Calculated properties

Crystal  Space group  System  Theory  Remark  Result  lab value
IrPdGe  P4/nmm  -  DFT-PBE  -  ρλ along the c-axis 13.05 10⁻¹⁶ Ω m²  -
TiHfSr<sub>2</sub>O<sub>6</sub>  P4/m  -  DFT-PBE  -  electron effective mass 0.67 m0  -
ZnO  -  (0001) biaxial strain, ε = -1.5%  DFT-PBEsol  -  lattice strain Δd/d<sub>0</sub> of the (0001) planes 1.509 %  -
cubic Sn<sub>3</sub>Y  -  -2.4% uniaxial deformation along [111]  optB88-vdW  doubtful  average DOS within approximately ±0.2 eV of the Fermi level 0.520 states/eV per atom  -
HfTiN2  P-6m2  +1.5% shear strain between [11-20] and [1-100]  DFT-r2SCAN  -  nearest-neighbor distance averaged over all atoms 2.172 Å; shortest Ti–neighbor distance in the first coordination shell 2.158 Å; largest Ti–ligand distance in the first coordination shell 2.186 Å  -
GaPd<sub>2</sub>  P-62m  -  DFT (LDA)  -  volume per atom 14.0 Å^3/atom  GaPd2 (Pnma): volume = 14.43 Å³/atom (295 K, diffraction)
Pb4Zn2SeTe5  Pm  -  DFT-PBE  -  shortest Se–neighbor distance in the first coordination shell 2.932 Å; largest Se–ligand distance in the first coordination shell 3.174 Å  -
GaScN<sub>2</sub>  P3m1  -  GW (G0W0 from PBE)  -  theoretical lowest direct bandgap 2.855 eV  -